At the DFT-PBEsol level, the (001) surface of germanium dioxide (GeO$_2$) (Pnma, orthorhombic) (12.2 Å film) shows a theoretical minimum direct band gap of 0.795 eV. Experimentally, bulk GeO2 (rutile, P42/mnm) has an optical gap of 5.35 eV (direct-allowed transition).

According to DFT-PBEsol, CaSi$_2$O$_5$ (P$\bar{1}$, triclinic) has a formation energy of -2.97 eV atom⁻¹. As measured, it has a formation enthalpy of -2483 kJ/mol (by high-temperature oxide melt calorimetry).

At the DFT-PBEsol level, a substitutional Br impurity at the Se site (next to 1 Cu and 2 Sc) in BaScCuSe$_3$ (P2$_1$/m, monoclinic) (1 in 12) (remark: doubtful) shows a total spin magnetic moment of the cell of 0.093 μB and a largest local spin magnetic moment μ$_{spin}$ of 0.018 μB.

At the DFT (r2SCAN) level, Zr4CoNiPt2 (Pm) shows a B$_0$ of 161 GPa.

According to DFT-PBEsol, a substitutional Sb impurity at the Ge site in A15-type V$_3$Ge (1 in 8) has a substitutional energy of 0.59 eV.

At the DFT (r2SCAN) level, Sr4Cu4BiSb3 (Imm2) (remark: doubtful: the gap is so narrow that the bands may be crossed or inverted) shows a theoretical electronic band gap of 0.05 eV.

At the MVS level, YPd$_4$Ga$_8$ (I4/mmm, tetragonal) shows an electronic DOS in a window of about ±0.4 eV centered on the Fermi energy of 0.289 states/eV per atom.

At the DFT-PBEsol level, the (10-10) surface of RuAl6Si2 (P-62m) (5.8 Å film) shows a workfunction of 4.11 eV.